Formula; Space group; Case; Functional; Remark; Result; observed
Sn2Si5Ge7; Imm2; Imm2 ordering, 43% unlike pairs; PET-OMAD-S (machine-learned potential); -; E_rel (reference: Imm2 ordering, 29% unlike pairs) 1.679 meV/atom; -
alpha-PbO; P4/nmm; -; optB88-vdW; -; average volume per atom 21 Å3/atom; volume 19.65 Å³/atom (30 K, diffraction)
Bi6Fe2Ti3O18; Cm; -; PBE+U; -; average volume per atom 14 Å3/atom; -
La8Fe4O17; C2; -; DFT-r2SCAN; -; highest spin moment of any atom 3.960 μ_B; -
Pb2TiHfO6; Pmm2; -3% biaxial strain in the (001) plane; DFT (LDA); -; "unit cell dimension a 3.862 Å; b lattice parameter 7.638 Å; cell length c 4.358 Å; calculated density 9.516 g/cc; average nearest-neighbor distance ⟨d_NN⟩ 2.010 Å; smallest first-neighbour distance of titanium 1.763 Å"; -
ordered W0.5Mo0.5O3; Pm; +2.4% strain along [010], no Poisson relaxation; rVV10; without LO-TO splitting; maximum zone-center phonon frequency (no LO-TO splitting) 999 1/cm; -
indium phosphide (InP); -; +2% (001) biaxial strain, out-of-plane dimension fixed; GFN1-xTB (tight binding); -; "energy relative to the unstrained structure 9.256 meV/atom; mean in-plane stress (negative in compression) 2.653 GPa"; -
SnHfSi2O8; Cmmm; -; MACE-MPA-0 (machine-learned potential); -; compression modulus 233 GPa; -
B2 NiMn; Pm-3m; -; revPBE; -; "density of states at the Fermi level 0.787 states/eV per atom; mean carrier speed at the Fermi energy 3.457 10⁵ m/s; spin polarisation in the vicinity of the Fermi level -70.34 %; highest spin moment of any atom 3.396 μ_B"; -
rhombohedral barium titanate; R3m; +2% (0001) biaxial strain, out-of-plane dimension fixed; AM05; -; theoretical minimum direct energy gap 3.037 eV; unstrained BaTiO3 (tetragonal, P4mm): smallest direct gap 3.13 eV (single crystal, 298 K, from k^2 extrapolation, optical absorption edge)
GeSc2Se2Te2; R-3m; -; DFT (LDA); -; ΔE_f -0.4 eV per atom; -
MoRuN2; C2/c; -; DFT-PBE; doubtful: the cells may differ in a second way, such as a distortion that only some of them made, so their differences needn't come from the stated change; "calculated density 9.422 g/cc; average nearest-neighbor distance ⟨d_NN⟩ 2.158 Å; unit cell dimension a 5.664 Å; b lattice parameter 9.833 Å; cell length c 5.698 Å"; -
ordered Ge0.25Si0.75O2; P312; -; DFT-PBEsol; -; energy per atom referenced to the P3 atomic arrangement 0.071 meV/atom; -
In2GaPAs2; P3m1; -; DFT-PBEsol; -; average volume per atom 25 Å3/atom; -
ScAlN2; P3m1; -; DFT-r2SCAN; -; theoretical minimum direct energy gap 3.562 eV; -
CsCl-type TiRh; -; -; DFT-PBE; -; "calculated density 8.324 g/cc; average nearest-neighbor distance ⟨d_NN⟩ 2.693 Å; unit cell dimension a 3.110 Å; average Ti-site bond length (8 nearest neighbors) 2.693 Å"; "a = 3.126 Å (CsCl type, 1273 K, X-ray diffraction); TiRh (phase not stated): density 8.31 g/cm³"
HfSc3N4; Pm-3m; -; PET-OMAD-S (machine-learned potential); -; lowest zone-center optical phonon frequency (negative if imaginary) 198.4 1/cm; -
ordered PtGe0.5Si0.5; P4/mmm; under 8 GPa pressure; PW91; -; theoretical band gap E_g 0.0 eV; -
HfVO4; Pmc2_1; +1% strain along [001], no Poisson relaxation; DFT (LDA); -; total magnetic moment per atom 0.1 μ_B/atom; -
Ti2ZrCN2; I4/mmm; -4.5% (110) biaxial strain, out-of-plane dimension fixed; DFT-r2SCAN; -; "average nearest-neighbor distance ⟨d_NN⟩ 2.028 Å; smallest first-neighbour distance of zirconium 2.127 Å; longest Zr bond length in the first coordination shell 2.227 Å"; -
NiMn2SnO6; R3; (0001) in-plane biaxial strain of -1.5%; MS2; -; highest spin moment of any atom 3.929 μ_B; -
mercury sulfide (HgS); Cmcm; -; DFT-PBEsol; -; density of electronic states g(E) within roughly 0.4 eV on either side of the Fermi level 0.356 states/eV per atom; -
YGa3O6; R3; -; DFT-PBE; -; ΔE_f -2.2 eV per atom; -
RbCoRe2O8; P-3m1; -; PBE+U; -; ΔE_f -2.0 eV per atom; -